Computed values

formula & space group & system & experimental value & functional & remark & result \\
\hline
ordered In₀.₂Al₀.₈Sb & No. 8 & - & - & AM05 & - & formation energy -0.08 eV/atom \\
intermetallic RuCu₈ & No. 139 & at p = 12 GPa & - & DFT-HSE06 & - & calculated band gap E_g 0.00 eV \\
Ba₂MgAs₂ (barium magnesium arsenide) & No. 36 & - & - & DFT-PBEsol & doubtful & total (electronic + ionic) dielectric constant 17.4 \\
Zr₆In₂N (zirconium indium nitride) & No. 225 & keeping the Ti₆In₂N lattice & - & DFT-PBEsol & doubtful & electrical resistivity at 300 K 142.1 μΩ-cm \\
BaSrHf₂O₆ (barium strontium hafnium oxide) & No. 146 & at p = 2.5 GPa & - & DFT-PBEsol & - & calculated band gap E_g 4.50 eV \\
YCuSeTe & No. 166 & keeping the LaCuSeTe lattice & - & DFT-PBEsol & without LO-TO splitting & maximum zone-center phonon frequency (no LO-TO splitting) 180 cm-1 \\
Ga₂AlP₂As & No. 119 & -0.75% (001) biaxial strain & - & DFT-PBEsol & - & calculated E_g (direct) 1.390 eV \\
Au2ZnGa2 & P-3m1 & - & - & HSE12s & - & calculated band gap E_g 0.00 eV \\
SrZn₂SnSi (strontium zinc tin silicide) & No. 107 & keeping the SrZn₂GaSi lattice & - & DFT-PBEsol & - & density of electronic states g(E) within roughly 0.2 eV on either side of the Fermi level 0.298 states/eV per atom; direction-averaged Drude plasma frequency 4.236 eV; ab-plane unscreened plasma frequency 4.575 eV; unscreened plasma frequency along c 3.460 eV; direction-averaged ρλ 21.82 10⁻¹⁶ Ω m²; (ρλ)_ab 19.97 10⁻¹⁶ Ω m² \\
Sc₂BiAsO₆ & No. 160 & - & - & DFT-r2SCAN & doubtful: two programs disagree under PBEsol & optical birefringence (extraordinary minus ordinary) -0.085 \\
intermetallic Zr₃W₂ & No. 139 & - & - & DFT-r2SCAN & - & D_calc 10.74 g/cm^3; mean NN distance 2.852 Å; a 3.390 Å; unit-cell parameter c 17.25 Å; average first-shell bond length around the Zr site 3.141 Å \\
intermetallic TaW₂Ru & No. 6 & - & - & DFT-HSE06 & - & formation energy -0.01 eV/atom \\
Pt2CoAl3 & P4/mmm & +1.5% uniaxial strain along [110] & - & r2SCAN+SOC & - & density of electronic states g(E) within roughly 0.2 eV on either side of the Fermi level 0.527 states/eV per atom; strain-induced change in total energy 1.631 meV atom⁻¹; uniaxial stress (+ tensile, − compressive) 2.542 GPa \\
InScO₃ (indium scandium oxide) & No. 194 & - & - & DFT-PBEsol & - & average volume per atom 12.8 Å^3/atom \\
Li₃TaSSe₃ & No. 160 & - & - & PET-MAD-S 1.6+D3(BJ) (machine-learned potential) & - & average volume per atom 28.4 Å^3/atom \\
intermetallic Pd₂Ni₄ZnCd₅ & No. 139 & - & - & rev-vdW-DF2 & - & density of electronic states g(E) within roughly 0.4 eV on either side of the Fermi level 0.432 states/eV per atom \\
Zn4Sn3GeN8 & P1 & at 5 GPa & - & DFT-PBEsol & without LO-TO splitting & maximum zone-center phonon frequency (no LO-TO splitting) 712 cm-1 \\
Ru2C & Pnnm & on the lattice of Co2C & - & MACE-MPA-0 (machine-learned potential) & - & lowest Γ-point phonon frequency excluding acoustic modes (imaginary reported as negative) 178.6 cm-1 \\
MgCl₂ (magnesium chloride) & No. 186 & - & MgCl2 (P-3m1): volume 22.68 Å³/atom (diffraction) & r2SCAN+D4 & - & average volume per atom 22.2 Å^3/atom \\
Rb2ZrF4Cl2 & C2/m & - & - & SevenNet-0 (machine-learned potential) & - & isotropic shear modulus μ (Hill approximation) 7.13 GPa; VRH Young's modulus 18.28 GPa; ν_VRH 0.283; longitudinal wave velocity of the polycrystalline aggregate 2.714 km s⁻¹; S-wave velocity of the polycrystalline material 1.494 km s⁻¹; θ_D^el 172.7 K \\
intermetallic SrPtAl₂ & No. 160 & - & - & DFT-PBEsol & - & formation energy -0.73 eV/atom \\
MgGa2SeSTe2 & P1 & - & - & DFT-HSE06 & - & calculated band gap E_g 2.39 eV \\
intermetallic AuCuCoSn & No. 156 & - & - & DFT-HSE06 & - & lowest Γ-point phonon frequency excluding acoustic modes (imaginary reported as negative) 95.43 cm-1 \\
WRu₂VC₄ (tungsten ruthenium vanadium carbide) & No. 25 & - & - & DFT-PBEsol & - & θ_D^el 719.2 K \\